Computed values

Compound, Symmetry, Case, Functional, Remark, Result, observed
elemental gallium, Cmce, -, DFT-r2SCAN, -, density of states within about 0.2 eV of the Fermi energy 0.182 states/eV per atom, -
GaAlN2, P3m1, -1% equibiaxial strain in (0001), DFT-PBE, -, me* 0.23 m_e, -
AgBiNCl, R3m, at 0.5 GPa, DFT-r2SCAN, -, theoretical electronic band gap 0.99 eV, -
hcp elemental rhodium, -, -, DFT-PBE, -, average nearest-neighbour interatomic distance 2.698 angstrom; unit cell dimension a 2.725 angstrom; unit cell dimension c 4.383 angstrom; mean bond length between the Rh site and its 12 nearest neighbours 2.711 angstrom, -
Hf2Zr2SnO10, R-3m, -, DFT-r2SCAN, doubtful: it includes the strain energy of another functional's geometry, formation enthalpy -3.28 eV atom⁻¹, -
B2NP, R3m, +1% equibiaxial strain in (0001), PET-MAD-S 1.6 (machine-learned potential), -, lowest q = 0 optical phonon frequency ν_opt (minus sign if imaginary) 310.3 1/cm, -
InCuTa2O6, R32, -, MACE-MPA-0 (machine-learned potential), without LO-TO splitting, top zone-centre optical mode 811 1/cm, -
alpha-Sn, Fd-3m, -, DFT (LDA), -, density of states within about 0.2 eV of the Fermi energy 0.105 states/eV per atom, -
CoNiAu2Sn4, C2/m, -1.5% equibiaxial strain in (001), DFT-PBEsol, -, "density of states within about 0.2 eV of the Fermi energy 0.491 states/eV per atom; elastic strain energy 4.216 meV per atom; average in-plane normal stress (+ tensile, − compressive) -2.380 GPa", -
K2Na2OI2, I4/mmm, -, DFT-PBE, -, formation enthalpy -1.33 eV atom⁻¹, -
B2 CoAl, Pm-3m, -, DFT-PBE, -, volume 11.7 Å^3/atom, -
MgCdTe2, I-42d, -, DFT-PBEsol, -, static relative permittivity 9.5, -
Ga2Al2N3Sb, Pm, -, DFT-PBEsol, -, mean bond length between the Sb site and its 4 nearest neighbours 2.552 angstrom, -
cubic perovskite yttrium monoaluminate, -, -, DFT-PBEsol, -, theoretical direct band gap 3.395 eV, -
stishovite (silicon(IV) oxide), -, -, DFT-HSE06, -, theoretical electronic band gap 7.11 eV, "optical gap 8.75 eV (single crystal, 290 K, optical absorption threshold)"
Pb2SeTe, R-3m, +2% equibiaxial strain in (0001), DFT-PBEsol, -, unit cell dimension a 4.524 angstrom; unit cell dimension c 21.23 angstrom; crystallographic density Dx 8.219 g/cm3; average nearest-neighbour interatomic distance 3.122 angstrom; shortest bond length from Pb to its first coordination sphere 3.088 angstrom; first-shell Pb bond distance (max.) 3.225 angstrom, -